First-principles data

When CoMn (No. 221) is calculated with HSE06 (remark: doubtful), the mean atomic volume is 14.1 Å³ per atom. When AlVO4 (No. 13) is calculated with BLYP, the mean atomic volume is 9.7 Å³ per atom. We ran SevenNet-l3i5 (machine-learned potential) on B4PAs2Sb (R3m) (-0.5% biaxial strain in the (11-20) plane) and found that its mean atomic volume is 14.2 Å³ per atom. When ScCoSi (No. 129) is calculated with MS0, the mean atomic volume is 15.1 Å³ per atom. When ZrFe5 (F-43m) (at 5 GPa) is calculated with CHGNet 0.3.0 (machine-learned potential), the mean atomic volume is 12.8 Å³ per atom. We ran r2SCAN on Ga4PAs2Sb (No. 160) and found that its mean atomic volume is 23.6 Å³ per atom. We ran r2SCAN on MgCdInBi (No. 47) (-2.4% uniaxial strain along [001]) and found that its mean atomic volume is 25.2 Å³ per atom. When In3GaP3Sb (No. 160) (-1.5% uniaxial strain along [1-100]) is calculated with PET-OMat-S (machine-learned potential), the mean atomic volume is 27.1 Å³ per atom. We ran HSE06 on Au2AgIn2Sn (P-4m2) and found that its mean atomic volume is 23.3 Å³ per atom. We ran MACE-MPA-0 (machine-learned potential) on Ta3Co2In3 (No. 189) and found that its mean atomic volume is 17.1 Å³ per atom. When orthorhombic LaScO3 is calculated with r2SCAN+D3(BJ)-ATM, the mean atomic volume is 13.2 Å³ per atom. Experimentally, it has a volume of 13.31 Å³/atom (diffraction). We ran MACE-MPA-0 (machine-learned potential) on ScCdNi4 (F-43m) and found that its mean atomic volume is 13.6 Å³ per atom. When PbCd3S2Te2 (No. 156) is calculated with HSE12s, the mean atomic volume is 32.1 Å³ per atom. When Cd3HgS2Se2 (R3m) is calculated with HISS, the mean atomic volume is 26.8 Å³ per atom. When VW2MoSi8 (No. 47) is calculated with r2SCAN+D3(BJ), the mean atomic volume is 13.0 Å³ per atom. We ran r2SCAN on Ca3Ga2O6 (No. 139) (at 3 GPa) and found that its mean atomic volume is 12.0 Å³ per atom.